First-principles data

crystal	symmetry	system	functional	cell volume per atom [A^3/atom]	experiment
half-Heusler SnNiTi	F-43m	-	DFT (LDA)	16	volume = 17.44 Å³/atom (diffraction)
Sn2CuAu2Pd3	Pmm2	-	SevenNet-0 (machine-learned potential)	17	-
V2ScYSi4S4	I4mm	-	DFT (r2SCAN)	16	-
Ir2PtTiSi4	Pm	-	DFT (PBEsol)	15	-
Sn4RuMg	I4/mcm	-	DFT (PBE)	22	volume = 21.21 Å³/atom (diffraction)
SnSi4C3Ge2	P3m1	-	GFN1-xTB (tight binding)	15	-
rutile MgF2	-	-4.5% uniaxial deformation along [100]	SevenNet-0 (machine-learned potential)	11	unstrained MgF2 (P42/mnm): volume = 10.73 Å³/atom (diffraction)
rock-salt LaSe	Fm-3m	-	DFT (PBEsol)	27	volume = 27.82 Å³/atom (diffraction)
Ti3GeO8	Cmmm	-	MACE-MPA-0+D3(BJ) (machine-learned potential)	10	-
Si2GeC	P6_3mc	(0001) plane strained biaxially by +3%	GFN1-xTB (tight binding)	17	-
VMo2Ti2N5	I4mm	-	DFT (PBEsol)	9	-
RhLaGe3	I4mm	-	DFT (r2SCAN)	20	-
ZrSiO4	F-43m	-	MACE-MPA-0 (machine-learned potential)	24	ZrSiO4 (I41/amd): volume = 10.94 Å³/atom (diffraction)
ordered Sn0.4Si0.6C	R3m	(10-10) plane strained biaxially by +2%	DFT (PBEsol)	13	-
GaAlP2	R3m	at 6 GPa	revPBE+D3(BJ)	19	-
TaZrHfO6	P-3m1	P-3m1 ordering, 33% unlike pairs	MACE-MPA-0 (machine-learned potential)	11	-
Zn2SrAs2	P4/nmm	-	PET-OMat-S (machine-learned potential)	22	-
GaAs	-	+0.8% uniaxial deformation along [110]	SevenNet-0 (machine-learned potential)	24	unstrained GaAs (F-43m): volume = 22.59 Å³/atom (diffraction)
ordered Ge0.5Si0.5O2	Cmmm	-	rigid-ion Morse (force field)	9	-
ZnLiCsF4	P4/mmm	P = 2 GPa	PBE+D3	16	-
ZnSiN2	R3m	-	PBE+D3	11	-
SbVSe4	P-6m2	(0001) plane strained biaxially by +1%	PBE+D3(BJ)	23	-
Cu5Pt	C2/m	+0.5% uniaxial deformation along [001]	PET-OMAD-S (machine-learned potential)	12	-
Al2GaP3	Cm	+1.5% uniaxial deformation along [001]	CHGNet 0.3.0 (machine-learned potential)	21	-
cubic perovskite AlLaO3	-	-0.8% uniaxial deformation along [111]	DFT (r2SCAN)	11	unstrained AlLaO3 (Pm-3m): volume = 11.11 Å³/atom (diffraction)
AlGa2YN4	Pm	(001) plane strained biaxially by -1.6%	PET-OMAD-S (machine-learned potential)	12	-
NbTaLi2O6	R3	-1.2% uniaxial deformation along [11-20]	DFT (PBEsol)	10	-
Cd4S2SeTe	Cm	-1.5% uniaxial deformation along [010]	Stillinger-Weber (force field)	27	-
MnFe2	Fmmm	-4.5% biaxial strain in the (001) plane	PET-OMat-S (machine-learned potential)	10	-
SbAgF4	R-3m	-	optB88-vdW	16	-
ordered MoSe1.25Te0.75	P3m1	-	PBE+D3(BJ)	21	-
Ta2O5	Cmmm	initial space group P2/m	DFT (PBE)	14	Ta2O5 (Pmmm): volume = 12.73 Å³/atom (diffraction)